1. monoclinic zirconium niobium carbide (Zr2NbC2) (C2/c): DFT (r2SCAN) cell volume per atom 14.9 Å³/atom
2. AgCuHgSnTe4 (I-4), at 8 GPa: DFT (PBEsol) cell volume per atom 27.5 Å³/atom
3. tetragonal Zr-Ti-Au compound Zr2TiAu (P4/mmm), +0.8% biaxial strain parallel to (100): DFT (PBEsol) cell volume per atom 19.5 Å³/atom
4. Heusler ScPd2Sn (Fm-3m), +1% uniaxial strain along [001]: hybrid DFT (HSE06) DOS within ~0.2 eV of EF 0.360 states/eV per atom, mean Fermi velocity ⟨vF⟩ 6.595 10⁵ m/s
5. rhombohedral BaHfS3 (barium hafnium sulfide) (R-3c): vdW-DF-C09 E_f -2.19 eV atom⁻¹
6. rhombohedral Ga4AlSb2As3 (R3m): DFT (PBEsol) K0 60 GPa
7. WRuCo2 (P4/mmm): hybrid DFT (HSE06) computed bandgap 0.00 eV
8. rhombohedral SrTiO3 (STO) (R-3): HSE06+BSE ground-state direct-exciton binding energy 1.045 eV, lowest optically allowed excitonic transition energy 4.422 eV, n(589 nm) with excitonic effects 2.183 [experiment: SrTiO3 (Pm-3m): refractive index 2.409 (single crystal, at 589 nm, Verneuil boule)]
9. NaLi2MoF6 (R-3), +3% uniaxial strain along [0001], other dimensions held: hybrid DFT (HSE06) average nearest-neighbour interatomic distance 1.935 angstrom, shortest F nearest-neighbour distance 1.871 angstrom
10. rhombohedral Bi2S3 (bismuth(III) sulfide) (R-3c): LDA (VWN) computed bandgap 0.95 eV [experiment: Bi2S3 (orthorhombic, Pnma): band gap 1.3 eV]
11. tetragonal CuAuZnGeSe4 (I-4): DFT (r2SCAN) E_f -0.33 eV atom⁻¹
12. tetragonal Rh-Cu-In compound RhCu2In (P4/mmm), [001] axis strained uniaxially by -1.2%: DFT (LDA) cell volume per atom 13.5 Å³/atom
13. AgCuAl2O4 (P-6m2), -3.6% biaxial strain in the (0001) plane, other dimensions held: DFT (r2SCAN) average nearest-neighbour interatomic distance 1.888 angstrom, shortest Al nearest-neighbour distance 1.868 angstrom, longest center-to-vertex distance in the Al coordination polyhedron 1.869 angstrom
14. hexagonal cesium silver telluride (Cs3AgTe) (P63/m): hybrid DFT (HSE06) (remark: without LO-TO splitting) top zone-centre optical mode 131 cm^-1
15. cubic Ti-Ni-Co compound TiNiCo4 (F-43m): r²SCAN+rVV10 (remark: doubtful) cell volume per atom 11.7 Å³/atom
16. rhombohedral InS (indium monosulfide) (R3m): HSE06+D3(BJ) computed bandgap 1.70 eV [experiment: InS (β, orthorhombic, Pnnm): band gap 2.07 eV (indirect)]
17. orthorhombic indium gallium aluminum nitride (InGaAlN3) (Pmm2): DFT (r2SCAN) harmonic mean of the directional hole effective masses 0.839 m_e
18. AlGa3PAs2Sb (P1): DFT (PBEsol) cell volume per atom 23.4 Å³/atom
19. rhombohedral barium silver phosphide (Ba2AgP) (R-3m), fixed Ba2AgAs cell: hybrid DFT (HSE06) computed Eg (direct) 1.480 eV
20. zinc-blende cadmium telluride, strained +1.12% in shear between [001] and [110]: PBEsol+D3(BJ) strain energy 0.259 meV per atom, σ_shear 0.222 GPa
21. monoclinic MgCu2SnSeTe3 (Cm): hybrid DFT (HSE06) computed Eg (direct) 0.939 eV, harmonic mean of the directional hole effective masses 0.257 m_e
22. triclinic Ag2Hg2Sc2TeS5 (P1): hybrid DFT (HSE06) E_f -0.88 eV atom⁻¹
23. hexagonal thallium silver telluride (TlAgTe) (P-6m2): DFT (r2SCAN) density 7.864 g/cm^3, average nearest-neighbour interatomic distance 3.040 angstrom, cell length a 4.757 angstrom, c lattice constant 4.739 angstrom, mean Tl-site bond distance (CN = 12) 3.627 angstrom
24. monoclinic ICl (iodine chloride) (P21/c): MACE-MPA-0+D3(BJ) (machine-learned potential) lowest optical phonon frequency at Γ (imaginary shown as negative) 25.04 cm^-1
25. Ga3SbN3As (P3m1): DFT (r2SCAN) computed bandgap 0.00 eV
26. triclinic C4F12P2 (P-1), external pressure of 1.5 GPa: HSE06+D3(BJ) computed bandgap 5.05 eV
27. trigonal CdClI (P3m1): r²SCAN+rVV10 (remark: without LO-TO splitting) top zone-centre optical mode 189 cm^-1
28. trigonal Ga5Al3N7Sb (P3m1): LAK DOS within ~0.4 eV of EF 0.067 states/eV per atom
29. trigonal Ta3MoSi2C2 (P3m1): DFT (PBEsol) (remark: without LO-TO splitting) top zone-centre optical mode 653 cm^-1
30. triclinic In4AlGaP4Sb2 (P1), fixed In4AlGaAs4Sb2 cell: DFT (PBEsol) (remark: without LO-TO splitting) top zone-centre optical mode 367 cm^-1
31. orthorhombic Ta-W-Ru compound TaW3Ru2 (Cmmm), fixed TaW3Ag2 cell: HISS DOS within ~0.2 eV of EF 0.657 states/eV per atom
32. trigonal CaGaPO (P3m1): DFT (PBEsol) (remark: without LO-TO splitting) top zone-centre optical mode 537 cm^-1